Computed values

Calculations on InBa3O3N [#31] with r2SCAN+rVV10 yield an atomic volume of 19.8 A^3/atom.
Calculations on VK2As2 [#72] with DFT-r2SCAN yield a largest site-resolved magnetic moment of 1.35 μ_B, a magnetisation μ_0M of 0.00 T and an E(lowest non-FM order) − E(FM) of -1 meV per magnetic atom.
With r2SCAN+rVV10, we obtain for Ni4KTe4 [#139] a largest site-resolved magnetic moment of 0.57 μ_B, a magnetisation μ_0M of 0.00 T, an absolute value of the spin polarization at E_F of 0.0 % and an E(lowest non-FM order) − E(FM) of -5 meV per magnetic atom.
Calculations on SnSbAs2 [#166] with DFT-r2SCAN yield a G of 32 GPa and a Young modulus of 85 GPa.
With a learned potential, which relaxed it where DFT didn't, we obtain for V2OI2 [#139] a MLIP-relaxed volume of 23.19 A^3/atom, a MLFF formation energy at the MLFF-optimized geometry of -1.084 eV/atom and a MLIP E_hull (MLIP-relaxed structure) of 223 meV/atom.
With r2SCAN+rVV10, we obtain for lithium perchlorate [#31] a net magnetization of 0.00 μB per atom.
Calculations on AlMoF6 [Fm-3m] with DFT-r2SCAN yield an atomic volume of 14.2 A^3/atom.
Calculations on Co3Rb2S4 [#72] with DFT-r2SCAN yield a formation enthalpy of -0.84 eV/atom.
Calculations on iron(II) oxide [#131] with r2SCANh yield an atomic volume of 11.9 A^3/atom. In experiments on FeO (R-3m), the volume is 10.07 Å³/atom (8 K, diffraction).
With DFT-r2SCAN, we obtain for KNbO3 [P63/mmc] a formation enthalpy of -2.67 eV/atom. When KNbO3 (orthorhombic perovskite, Amm2) is measured, the formation enthalpy is -1336 kJ/mol (powder, 298 K, oxide melt solution calorimetry with thermochemical cycle).
With r2SCAN+rVV10, we obtain for AcB2Cl [Immm] a theoretical bandgap of 0.00 eV.
With DFT-r2SCAN, we obtain for YEuON [#123] an atomic volume of 15.3 A^3/atom.